Calculated properties

r²SCAN gives Mn2Co2PdSb (manganese cobalt palladium antimonide) [P-3m1] a net moment of 1.83 μB per atom.
r2SCAN+rVV10 gives LaAgHgAs2 (lanthanum silver mercury arsenide) [P3m1] a volume of 24.0 Å³ per atom.
r²SCAN predicts that MgB4C2N2 [Pmc2_1] has a density of 2.24 g/cm³ and a cohesive energy of 6.37 eV/atom.
r²SCAN gives rhabdophane-type yttrium(III) phosphate a net moment of 0.00 μB per atom.
r2SCAN+rVV10 predicts that RbTl2Bi3Te6 (rubidium thallium bismuth telluride) [P-3m1] has a volume of 35.9 Å³ per atom.
r2SCAN+U+rVV10 predicts that CsMo2OBr5 [P4/mmm] has a net moment of 0.00 μB per atom.
r²SCAN predicts that Lu2YFe3Al3 intermetallic [Imma] has an energy of formation of -0.30 eV per atom.
r²SCAN predicts that BaGd2O4 [Cmcm] has an energy of formation of -3.44 eV per atom.
HSE06 predicts that BaPtSc2S6 (barium platinum scandium sulfide) [P-1] has a calculated least direct gap of 2.42 eV.
r²SCAN predicts that Li3Ba2Pt12Ga2 intermetallic [C2/m] (non-spin-polarized) has a volume of 17.4 Å³ per atom.
HSE06 gives Bi2Sn2Te5 (bismuth tin telluride) [P3m1] a calculated least direct gap of 0.06 eV.
r2SCAN+U predicts that K2NiPdF6 (potassium nickel palladium fluoride) [C2/m] has a calculated least direct gap of 1.56 eV.
r²SCAN gives NpIr2Si2 [I4/mmm] a volume of 17.4 Å³ per atom.
r²SCAN predicts that Ti5Rh6Sn6 intermetallic [R-3m] has an energy of formation of -0.67 eV per atom.
r2SCAN+rVV10 predicts that SrPbI4 [Imma] has a net moment of 0.00 μB per atom.
r2SCAN+U gives Cr3MoO8 [C2/m] a density of 5.19 g/cm³ and a states at Fermi level of 0.075 per eV per atom.
GW (G0W0 from HSE06) gives Rb7Br9 (rubidium bromide) [P2/m] (start: HSE06) a calculated band gap of 5.28 eV.
r2SCAN+rVV10 gives CsCuBr2 (cesium copper bromide) [Cmcm] a volume of 30.0 Å³ per atom.
r²SCAN gives Ag5Fe3Al2S10 (silver iron aluminum sulfide) [C2] a net moment of 0.00 μB per atom.
r2SCAN+rVV10 gives AgGaSiSe4 [I-4] a density of 5.11 g/cm³, an energy above competing phases of -8 meV/atom and a cohesive energy of 3.64 eV/atom. Experimentally, AgGaSiSe4 (orthorhombic) has a density of 5.003 g/cm³ (180 K, calculated from X-ray cell).
r2SCAN+rVV10 predicts that chromium orthoborate [R-3c] has a bulk modulus of 220 GPa.
r2SCAN0 gives strontium silicofluoride [R-3] a net moment of 0.00 μB per atom.
PBEsol gives ZrNbRu2As2 (zirconium niobium ruthenium arsenide) [P-4m2] an energy of formation of -0.54 eV per atom.
r2SCAN+U predicts that CoU2O6 (cobalt uranium oxide) [P321] has a density of 8.67 g/cm³ and an energy above competing phases of -28 meV/atom.
r2SCAN+rVV10 predicts that BeCO3 [P3121] has a shear modulus of 72 GPa and a Young's modulus of 174 GPa.
r²SCAN predicts that α-divanadium pentoxide [Pmmn] has a volume of 12.7 Å³ per atom. Measurements on it find a volume of 12.91 Å³/atom (diffraction).
r²SCAN predicts that La2O2Te [I4/mmm] has a density of 6.47 g/cm³, an energy above competing phases of -219 meV/atom and a cohesive energy of 6.47 eV/atom.
r²SCAN gives CeRhZn intermetallic [Pnma] a volume of 19.4 Å³ per atom.
r2SCAN+D4 predicts that boron fluoride oxide [Pmc2_1] has a density of 2.42 g/cm³.
r2SCAN+U predicts that CuCrF6 (copper chromium fluoride) [P222_1] has a density of 4.51 g/cm³ and an energy above competing phases of 31 meV/atom.
r²SCAN gives Rh2UO6 (rhodium uranium oxide) [P4_2/mnm] a net moment of 0.00 μB per atom.
r²SCAN predicts that Mn2Ni3AuIn2 intermetallic [P-4m2] has an energy of formation of -0.19 eV per atom.